(11-20) Sn₂GeSeTe₂ surface (space group P3m1, #156), t_film = 8.5 Å | optB86b-vdW | ionization potential 4.9 eV
BiSb₃Te₆ (space group Cm, #8), neutral Te vacancy (V_Te) (site 4 of 6), 30-atom supercell, referenced to the pure elements | PET-OMat-S (machine-learned potential) (remark: doubtful: it includes the strain energy of another functional's geometry) | E_f 0.9 eV
cubic Laves phase Mo₂Hf, Ti atom occupying a Hf lattice site (Ti_Hf), 1 of 8 replaced | DFT (PBEsol) | density of states N(E) averaged over approximately EF ± 0.4 eV 0.585 states/eV per atom
Sn₂S₃Se (space group R-3m, #166) | PET-OMAD-S+D3(BJ) (machine-learned potential) | arithmetic mean of the Voigt and Reuss shear moduli 30.30 GPa | VRH-averaged elastic modulus E 74.36 GPa | C11 89.36 GPa | C12 25.10 GPa | C13 20.62 GPa | C33 97.43 GPa
(010) C54 titanium digermanide surface, t_film = 10.7 Å | DFT (r2SCAN) (remark: doubtful: it includes the strain energy of another functional's geometry) | surface energy σ 1.3 J/m^2
(001) W₂NbSi₆ surface (space group Fmmm, #69), t_film = 6.8 Å | DFT (PBE) | density of states N(E) averaged over approximately EF ± 0.2 eV 0.618 states/eV per atom
TiZrSi₂Ge₂ (space group P2, #3) | DFT (PBEsol) | calculated band gap 0.0 eV
InGa3Te4 (space group I-42m) | DFT (r2SCAN) (remark: doubtful: the cell and its end members may not have kept one structure) | E_mix (ref. InTe and GaTe, both I4/mcm) 31.35 meV per atom
(110) SnSiC₂ surface (space group I-42d, #122), t_film = 5.0 Å | DFT (PBE) | work function Φ 4.9 eV
3R-MoSSe | PBE+D3(BJ) | mean atomic volume 18 Å^3/atom
(110) CoRhFe₂ surface (space group P4/mmm, #123), t_film = 8.2 Å | DFT (PBEsol) | surface energy σ 2.4 J/m^2
Sn₂Si₅Ge₇ (space group Cm, #8), In atom occupying a Si lattice site (In_Si) (site 3 of 3), 1 of 10 replaced | DFT (PBEsol) (remark: doubtful: it relaxed to a cell whose proportions differ from the given one's by over 8%) | substitution energy E_sub 0.4 eV
(100) Al₂GaAs₃ surface (space group I-4m2, #119), t_film = 10.1 Å | MACE-MPA-0 (machine-learned potential) | surface energy σ 0.6 J/m^2
Cs2O (space group R-3m), (11-20) surface, 8.5 Å film | HSE06@PBE | calculated band gap 1.9 eV; vs experiment: Cs2O (R-3m): band gap = 2.0 eV (n-type)
Si₂GeO₆ (space group C222, #21) | WC (remark: doubtful: it includes the strain energy of another functional's geometry) | E_mix (ref. SiO₂ and GeO₂, both P6222) 4.249 meV per atom
GaS (gallium monosulfide) (space group P6₃mc, #186), isolated sheet, 2L | PBE+D3(BJ) | ⟨dNN⟩ 2.342 Å | distance between the outermost atomic planes 12.32 Å | mean interlayer spacing ⟨d⟩ 7.692 Å
ZnPTe₃ (space group C2/m, #12), isolated sheet, layer count 1 | hybrid DFT (HSE06) | calculated minimum direct band gap 1.214 eV
(010) NiPtV surface (space group Imm2, #44), t_film = 11.0 Å | DFT (PBE) | surface energy σ 2.7 J/m^2
TlBiSeTe (space group R3m), (11-20) surface, 4.3 Å film | GLLB-SC | calculated band gap 2.3 eV
ZrP₂ (zirconium diphosphide) (space group Pnma, #62) | DFT (PBEsol) | density of states N(E) averaged over approximately EF ± 0.4 eV 0.184 states/eV per atom
InPtLa (space group P-62m, #189) | DFT (r2SCAN) | length of lattice vector a 7.725 Å | c 4.180 Å | mass density 10.35 g/cm3 | ⟨dNN⟩ 2.957 Å | minimum interatomic distance 2.821 Å; vs experiment: a = 7.699, c = 4.133 Å (hexagonal ZrNiAl-type, 300 K, powder XRD)
MgAuCa₆ (space group C2/m, #12) | DFT (PBE) | density of states N(E) averaged over approximately EF ± 0.2 eV 1.159 states/eV per atom
rutile MnF2 (space group P42/mnm), Ni substituting for Mn, 1 in 8 | DFT (r2SCAN) (remark: doubtful) | calculated widest DOS gap near the Fermi level EF 2.162 eV | calculated E_LUMO − E_HOMO 2.162 eV; vs experiment: undoped MnF2 (rutile, P42/mnm): band gap = 9.0 eV
NaLiCl2 (space group R-3m), (11-20) surface, 5.6 Å film | DFT (r2SCAN) | electron affinity 1.4 eV
CuAu₇ (space group C2/m, #12), neutral Au vacancy (V_Au) (site 3 of 4), 24 atoms/cell | DFT (LDA) | density of states N(E) averaged over approximately EF ± 0.4 eV 0.287 states/eV per atom
Nb₄CN₃ (space group Pm-3m, #221) | DFT (PBE) | density of states N(E) averaged over approximately EF ± 0.4 eV 0.482 states/eV per atom | Γ-point frequency of the computational cell's topmost phonon branch 555.5 cm-1
GaInSe₂ (space group Pmn2₁, #31) | MACE-MPA-0+D3(BJ) (machine-learned potential) | enthalpy of formation -0.5 eV atom⁻¹
(001) trirutile-type magnesium ditantalate surface, t_film = 4.6 Å | DFT (PBEsol) | ionization potential 7.3 eV
FeAs2 (space group Pnnm), (010) surface, 9.0 Å film | WC (remark: doubtful) | work function Φ 5.0 eV
(110) C1b PtMnSb surface, t_film = 6.6 Å | DFT (PBE) | ⟨dNN⟩ 2.639 Å | film thickness measured between the outermost atomic centers 4.785 Å | minimum interatomic distance 2.552 Å
Cd₄Se₃Te (space group P3m1, #156) | DFT (PBE) | calculated E_LUMO − E_HOMO 0.070 eV | calculated widest DOS gap near the Fermi level EF 0.222 eV
(10-10) CdPbSSe surface (space group P6₃mc, #186), t_film = 10.7 Å | DFT (PBE) | ionization potential 5.4 eV